Simulation summary

- MgSnN2 (P3m1): revPBE (remark: doubtful) C44 45.55 GPa, Voigt-Reuss-Hill Poisson ratio ν_VRH 0.283, longitudinal sound velocity v_l (polycrystalline) 6.073 km s⁻¹, polycrystalline transverse sound velocity 3.341 km s⁻¹, Debye temperature from elastic constants 448.7 K
- SnO2 (P3_221): SevenNet-0 (machine-learned potential) C44 8.73 GPa, Voigt-Reuss-Hill Poisson ratio ν_VRH 0.320, longitudinal sound velocity v_l (polycrystalline) 2.517 km s⁻¹, polycrystalline transverse sound velocity 1.294 km s⁻¹, Debye temperature from elastic constants 165.6 K [measured: SnO2 (P42/mnm): Poisson's ratio 0.29 (single crystal, Voigt-Reuss-Hill average of ultrasonic elastic constants), transverse speed of sound 3.81 km/s; SnO2 (rutile, P42/mnm): longitudinal speed of sound 7.14 km/s (polycrystal), Debye temperature 554.8 K (298 K, from elastic constants, Hill average of measured single-crystal constants)]
- ordered Sr0.5Ca0.5Te (P4/mmm): PET-OMat-S (machine-learned potential) C44 16.13 GPa, Voigt-Reuss-Hill Poisson ratio ν_VRH 0.249, longitudinal sound velocity v_l (polycrystalline) 3.796 km s⁻¹, polycrystalline transverse sound velocity 2.195 km s⁻¹, Debye temperature from elastic constants 220.7 K
- Cu2PdH2 (I4/mmm): SevenNet-0 (machine-learned potential) C44 35.70 GPa, Voigt-Reuss-Hill Poisson ratio ν_VRH 0.406, longitudinal sound velocity v_l (polycrystalline) 4.411 km s⁻¹, polycrystalline transverse sound velocity 1.752 km s⁻¹, Debye temperature from elastic constants 281.1 K
- ordered GaP0.5As0.5 (P3m1): GFN1-xTB (tight binding) C44 28.91 GPa, Voigt-Reuss-Hill Poisson ratio ν_VRH 0.280, calculated Vickers hardness (empirical relation) 4.894 GPa, longitudinal sound velocity v_l (polycrystalline) 4.915 km s⁻¹, polycrystalline transverse sound velocity 2.719 km s⁻¹, Debye temperature from elastic constants 316.1 K
- CsCdIBr2 (P4/mmm): PET-OMAD-S (machine-learned potential) C44 10.62 GPa, Voigt-Reuss-Hill Poisson ratio ν_VRH 0.288, longitudinal sound velocity v_l (polycrystalline) 3.015 km s⁻¹, polycrystalline transverse sound velocity 1.645 km s⁻¹, Debye temperature from elastic constants 166.1 K
- ordered Mg0.8Zn0.2O (R-3m): SevenNet-l3i5 (machine-learned potential) C44 73.06 GPa, Voigt-Reuss-Hill Poisson ratio ν_VRH 0.253, longitudinal sound velocity v_l (polycrystalline) 7.924 km s⁻¹, polycrystalline transverse sound velocity 4.554 km s⁻¹, Debye temperature from elastic constants 704.8 K
- CeLi2P2 (P4/nmm): MACE-MPA-0 (machine-learned potential) C44 38.70 GPa, Voigt-Reuss-Hill Poisson ratio ν_VRH 0.259, longitudinal sound velocity v_l (polycrystalline) 4.643 km s⁻¹, polycrystalline transverse sound velocity 2.648 km s⁻¹, Debye temperature from elastic constants 339.9 K